Computed values

When V₄ZrPb₅O₁₅ in Pmm2, no. 25 is calculated with PBE+U, the mean atomic volume is 14.7 A^3/atom. We ran SevenNet-l3i5 (machine-learned potential) on tin dioxide in Fd3̄m, no. 227 and found that its mean atomic volume is 29.8 A^3/atom. As measured, SnO2 (P42/mnm) has a volume of 11.91 Å³/atom (diffraction). We ran r²SCAN on ordered Cd₃P₀.₅As₁.₅ in R3̄m, no. 166 and found that its mean atomic volume is 25.4 A^3/atom. We ran CHGNet 0.3.0 (machine-learned potential) on WVTi₂Si₈ in C222, no. 21 (-1% equibiaxial strain in (001)) and found that its mean atomic volume is 13.5 A^3/atom. We ran PET-OMat-S (machine-learned potential) on ordered Sc₀.₅Ga₀.₅N in P3m1, no. 156 and found that its mean atomic volume is 13.2 A^3/atom. We ran PET-OMat-S (machine-learned potential) on Zr₅HfN₆ in P6̄m2, no. 187 and found that its mean atomic volume is 12.1 A^3/atom. We ran GGA-PBEsol on Al₆FeMo in C2/m, no. 12 (-1.2% equibiaxial strain in (100)) and found that its mean atomic volume is 13.9 A^3/atom. When GaAlAsSb in P3m1 is calculated with GGA-PBE, the mean atomic volume is 26.6 A^3/atom.